Computed values

In experiments on unstrained GeO2 (P42/mnm), the volume is 9.26 Å³/atom (diffraction). With DFT-PBEsol, we obtain for rutile GeO2 (P42/mnm) (+0.5% biaxial strain in the (001) plane) a V/N of 9 Å^3/atom. In experiments on unstrained NbB2 (P6/mmm), the electron–phonon coupling constant is 0.36 (polycrystal, by McMillan's formula, McMillan formula from calorimetric Tc and Debye temperature). With DFT-PBEsol, we obtain for AlB2-type NbB2 (P6/mmm) (biaxial ε∥ = -1%, (11-20) plane) a lowest q = 0 optical phonon frequency ν_opt (minus sign if imaginary) of 434.8 cm-1, an e-ph coupling constant of 0.658 and a mean free path of electrons at 300 K of 8.448 nm.